DFT results

[DFT-PBEsol] ordered In0.5Al0.5N (P3m1, no. 156): Debye temperature from elastic constants = 515.5 K
[DFT-PBEsol] hafnium niobium nitride (Hf3Nb5N8) (Fmm2, no. 42), (001)-plane biaxial strain: -1.5%: longest N bond length in the first coordination shell = 2.228 angstrom, strain perpendicular to the (001) plane = 1.002 %
[DFT-r2SCAN] ordered Hg0.25Zn0.75Se (P3m1, no. 156): me* = 0.09 m_e
[optB88-vdW] Y2Si2O5Se2 (I4/mmm, no. 139), at p = 4 GPa: calculated direct band gap = 0.375 eV
[DFT-PBE] wurtzite indium arsenide: atomic volume = 29.6 Å³ per atom; vs lab value: InAs (F-43m): volume = 27.79 Å³/atom (diffraction)
[vdW-DF-cx] rock-salt scandium nitride: D(E) averaged from about 0.2 eV below to about 0.2 eV above EF = 0.025 states/eV per atom
[BLYP] Zr-V compound Zr7V (P-6m2, no. 187): D(E) averaged from about 0.2 eV below to about 0.2 eV above EF = 0.988 states/eV per atom, spin polarization ratio near the Fermi energy = 6.32 %, largest atomic spin magnetic moment = 1.239 μ_B
[DFT-r2SCAN] lead tin titanium oxide (Pb2SnTiO6) (Fm-3m, no. 225), at p = 6 GPa: harmonic average of the effective mass of holes over crystal directions = 0.547 m_e